Calculated properties

Compound & Symmetry & Functional & Result & observed \\
\hline
cubic perovskite SrSiO₃ & - & r²SCAN & bulk modulus 229 GPa & bulk modulus = 211 GPa (diamond-anvil cell P-V data) \\
CeTiGe2 & Pbcm & r²SCAN & largest atomic moment 1.08 μB; magnetisation 0.00 T; size of the spin polarisation at Fermi level 0.00 %; lead of parallel spins over the best other order -9 meV per magnetic atom & - \\